{"formula": "CuWO3F2", "sg": "P2_1/m, monoclinic", "case": "Ni-for-Cu substitution (NiCu), 1 in 4", "xc": "hybrid DFT (HSE06)", "calculated largest gap near E_F [eV]": 3.763, "calculated energy gap between occupied and unoccupied states [eV]": 3.763, "total magnetization of the cell [μ_B]": 5, "maximum site-projected spin moment [μ_B]": 1.794}
{"formula": "Pb3Sn3S2Se4", "sg": "P-3m1", "case": "Sb substituting for Sn (site 1 of 2), 1 in 12", "xc": "DFT (r2SCAN)", "calculated largest gap near E_F [eV]": 0.251, "calculated energy gap between occupied and unoccupied states [eV]": 0.000}
{"formula": "CuInSiSe4", "sg": "I-4, tetragonal", "case": "Al-for-Si substitution (AlSi), 1 in 5", "xc": "hybrid DFT (HSE06)", "calculated largest gap near E_F [eV]": 2.153, "calculated energy gap between occupied and unoccupied states [eV]": 0.000}
{"formula": "GaAlPSb", "sg": "P3m1, trigonal", "xc": "hybrid DFT (HSE06)", "calculated largest gap near E_F [eV]": 0.216, "calculated energy gap between occupied and unoccupied states [eV]": 0.216}
{"formula": "ε-InSe", "sg": "P-6m2", "case": "Te substituting for Se (site 1 of 2), 1 in 16", "xc": "r²SCAN+D3(BJ)-ATM", "calculated largest gap near E_F [eV]": 0.830, "calculated energy gap between occupied and unoccupied states [eV]": 0.830, "lab value": "undoped InSe (P-6m2): band gap 1.31 eV (4 K, near-band-edge photoluminescence peak)"}
{"formula": "thortveitite-type Sc2Ge2O7", "sg": "C2/m, monoclinic", "xc": "DD-r²SCANH", "calculated largest gap near E_F [eV]": 7.691, "calculated energy gap between occupied and unoccupied states [eV]": 7.691}
{"formula": "In7GaSe7S", "sg": "Pm, monoclinic", "case": "neutral Se-site vacancy (VSe) (site 2 of 7), 32-atom cell", "xc": "HSE06+D3(BJ)", "calculated largest gap near E_F [eV]": 0.855, "calculated energy gap between occupied and unoccupied states [eV]": 0.855}
{"formula": "WMo3Se2Te6", "sg": "Cm", "xc": "hybrid DFT (HSE06)", "calculated largest gap near E_F [eV]": 0.946, "calculated energy gap between occupied and unoccupied states [eV]": 0.946}
{"formula": "Hf2TiVO8", "sg": "Pmmm, orthorhombic", "case": "neutral O-site vacancy (v_O) (next to 1 Hf and 2 Ti), 36-atom cell", "xc": "r²SCAN+rVV10", "calculated largest gap near E_F [eV]": 1.461, "calculated energy gap between occupied and unoccupied states [eV]": 0.000}
{"formula": "K2NiF4-type Ca2SiO4", "sg": "I4/mmm, tetragonal", "case": "Au-for-Si substitution (AuSi), 1 in 5", "xc": "RS-DDH", "remark": "doubtful", "calculated largest gap near E_F [eV]": 3.101}
{"formula": "Hf2Sn2S5Se3", "sg": "Pm", "xc": "DFT-PBEsol", "calculated largest gap near E_F [eV]": 0.471, "calculated energy gap between occupied and unoccupied states [eV]": 0.471}
{"formula": "MgCdGe2P4", "sg": "I-4, tetragonal", "xc": "DFT-PBEsol", "calculated largest gap near E_F [eV]": 1.317, "calculated energy gap between occupied and unoccupied states [eV]": 1.317}